First-principles data

| formula | space group | case | theory | remark | result | experiment |
|---|---|---|---|---|---|---|
| hexagonal Hf₂ZrTiN₄ | P6̄m2, No. 187 | - | TM | - | mean atomic volume 11.2 Å3/atom | - |
| tetragonal La₄ZrPb₃O₄ | I4mm, No. 107 | - | MACE-MPA-0 (machine-learned potential) | - | ΔH_f -2.11 eV per atom | - |
| hexagonal ZrPtGe | P6₃mc, No. 186 | - | PET-OMat-S (machine-learned potential) | - | mean atomic volume 18.2 Å3/atom | ZrPtGe (Pnma): volume = 16.91 Å³/atom (295 K, diffraction) |
| trigonal SrIrRhO₆ | P312, No. 149 | - | DFT (PBEsol) | - | frequency of the lowest Γ-point optical mode (negative values denote imaginary frequencies) 116.8 cm-1 | - |
| Mg3Pd6AgAu2 | C2/m | - | EAM (force field) | - | elastic-constant Debye temperature T_D 229.4 K | - |
| Mg2SrBr6 | P-62m | - | LAK | doubtful: it includes the strain energy of another functional's geometry | ΔH_f -1.80 eV per atom | - |
| tetragonal La₃ZnIn₂ | P4/mmm, No. 123 | - | HSE06 hybrid DFT | - | bulk modulus B 49 GPa | - |
| monoclinic Sn₃Se₂I₂ | C2/m, No. 12 | - | r2SCAN+rVV10 | - | density ρ 5.332 g/cm3; mean nearest-neighbour distance 2.913 Å; lattice parameter a 14.02 Å; cell length b 4.295 Å; cell length c 8.035 Å; β angle of the conventional unit cell 98.71 degrees | - |
| CdZn3SeTeS2 | Amm2 | - | DFT (PBEsol) | doubtful | ε(0) 10.5 | - |
| NbZr2C | Cmcm | +3% biaxial strain in the (010) plane, other dimensions held | DFT (PBEsol) | - | frequency of the lowest Γ-point optical mode (negative values denote imaginary frequencies) 43.21 cm-1 | - |
| Cs2Cd3Zr2S8 | P-1 | - | MACE-MPA-0+D3(BJ) (machine-learned potential) | - | polycrystalline shear modulus in the Voigt-Reuss-Hill approximation 8.45 GPa; E_VRH 22.00 GPa; isotropic Poisson ratio (VRH) 0.301; longitudinal acoustic velocity (polycrystalline average) 2.747 km/s; aggregate shear-wave velocity V_S 1.465 km/s; elastic-constant Debye temperature T_D 158.1 K | - |
| SrAgP | P-6m2 | - | DFT (PBEsol) | - | ΔH_f -0.75 eV per atom | - |